Calculated properties

According to DFT (r2SCAN), Hf2Bi [#139] (remark: the magnetic order is undecided) has a maximum local magnetic moment of 0.13 μB, a magnetization of 0.07 T, a magnitude of the spin polarisation of the Fermi-level density of states of 20 % and a magnetic energy difference ΔE = E_other − EFM (lowest-energy other order) of 3 meV per magnetic atom.

According to DFT (r2SCAN), MnFe4NiAl4 [#160] has a D_calc of 5.90 g/cm³, an E_hull (compound itself excluded from the hull) of 69 meV atom⁻¹, a cohesive energy of 4.36 eV/atom and a density of states at the Fermi level of 0.66 per eV per atom.

At the DFT (r2SCAN) level, the (0001) surface of Bi2Mg4O9 [P-3c1] shows an ionization potential (semilocal DFT) of 6.09 eV and a semi-local DFT electron affinity (EA) of 4.24 eV.

At the r2SCAN+rVV10 level, SnGe3Te4(0001) [#160] shows a γ_surf of 0.42 J/m2.

According to r2SCAN+rVV10, In5Te6 [#12] has a D_calc of 6.65 g/cm³, an E_hull (compound itself excluded from the hull) of 26 meV atom⁻¹, a cohesive energy of 2.97 eV/atom and a density of states at the Fermi level of 0.25 per eV per atom.

At the DD-r2SCANH with spin-orbit coupling level, Na6HgTe3 [#139] shows a calculated bandgap of 2.11 eV.

Experimentally, Co3B (Pnma) has a density of 8.131 g/cm³ (X-ray). According to DFT (r2SCAN), tricobalt boride [#82] has a D_calc of 8.49 g/cm³, an E_hull (compound itself excluded from the hull) of 38 meV atom⁻¹, a cohesive energy of 5.20 eV/atom and a density of states at the Fermi level of 0.72 per eV per atom.

Measurements on Tb2Ge2O7 (P41212) find a volume of 13.32 Å³/atom (diffraction). At the DFT (r2SCAN) level, tetragonal terbium pyrogermanate shows a volume per atom of 13.2 Å3/atom.

At the DFT (r2SCAN) level, Ni2GaSi [#187] shows an E_f of -0.34 eV/atom.

In the lab, SrMnO3 (P63/mmc) shows a volume of 11.64 Å³/atom (diffraction). According to r2SCAN+U, strontium manganite [#166] has a volume per atom of 11.9 Å3/atom.

According to r2SCAN+rVV10, K4(HNO3)3(NO3)4 [#1] has an incompressibility of 16 GPa.

According to r2SCAN+rVV10, lithium gallium oxide [#141] has an incompressibility of 151 GPa.

According to DFT (r2SCAN), helium at an interstitial site (He_i) in G-phase Sc6Ni16Si7 has a binding energy of a single interstitial He atom of -1.24 eV, a volume change on inserting one He atom of 2.4 Å3 and a difference in total cell magnetic moment (with minus without one interstitial He atom) of -0.84 μB.

According to DFT (r2SCAN), Ag2Hg2InV3O12 [#9] has a magnetic moment of 0.00 μB/atom.

At the hybrid DFT (HSE06) level, ZnGa4SnSi3O15 [P21/m] shows a volume per atom of 11.9 Å3/atom.

At the DFT (r2SCAN) level, Ag2ZnSiTe4(001) [#82] (remark: may be polar) shows a γ_surf of 0.42 J/m2.

According to DFT (r2SCAN), Ba5Nb2O9(O2) [#63] has an EST (hole) of 1.07 eV and a position of the hole polaron level relative to the valence band edge of 2.14 eV.

According to DFT-PBEsol, ScCoGa [#62] has a magnetic moment of 0.00 μB/atom.

According to r2SCAN+rVV10, KBaFeS4 [#62] has a volume per atom of 25.2 Å3/atom.

According to DFT (r2SCAN), LiBaAl3N4 [#87] has a clamped-ion permittivity ε∞ computed with the r2SCAN functional of 4.98.

According to DFT (r2SCAN), BaScO2F [#123] has a D_calc of 5.37 g/cm³, an E_hull (compound itself excluded from the hull) of 75 meV atom⁻¹ and a cohesive energy of 6.24 eV/atom.

At the DFT (r2SCAN) level, Ti4C2O [#12] shows a shear modulus G of 120 GPa and a modulus of elasticity in tension of 299 GPa.

According to DFT (r2SCAN), KCr24S36 [#164] has an incompressibility of 25 GPa.

At the DFT (r2SCAN) level, the (11-20) surface of LuScO3 [P63cm] shows an ionization potential of 5.81 eV.

According to a search for surface states (r2SCAN+rVV10), PoO(TeO3) [Ima2] (remark: may differ on a face or cut of like energy) has a calculated intrusion of empty surface bands into the bulk gap of 0.14 eV, a calculated extent of occupied surface states into the band gap of 0.28 eV and a calculated portion of the bandgap spanned by surface states of 0.42 eV.

At the hybrid DFT (HSE06) level, Y2(SO4)3 [R-3c] shows a calculated bandgap of 7.78 eV.

According to DFT (r2SCAN), Ba3O [#20] has a D_calc of 4.48 g/cm³, an E_hull (compound itself excluded from the hull) of 161 meV atom⁻¹, a cohesive energy of 3.47 eV/atom and a density of states at the Fermi level of 0.47 per eV per atom.

According to DFT (r2SCAN), Ag5AlSn2 [#25] has a volume per atom of 18.9 Å3/atom.

According to DFT (r2SCAN), Na5SrGeSb5(PO4)12 [#10] has an E_hull (compound itself excluded from the hull) of 8 meV atom⁻¹.

According to PBEsol ΔSCF, scaled to measurement, dolomite calcium magnesium carbonate has an estimated energy of the first Ce³⁺ 4f–5d absorption band of 4.01 eV.

At the hybrid DFT (HSE06) level, FrMgSb [#129] shows a calculated bandgap of 1.37 eV.

According to DFT (r2SCAN), half-Heusler ThPtSn has a clamped-ion permittivity ε∞ computed with the r2SCAN functional of 21.94.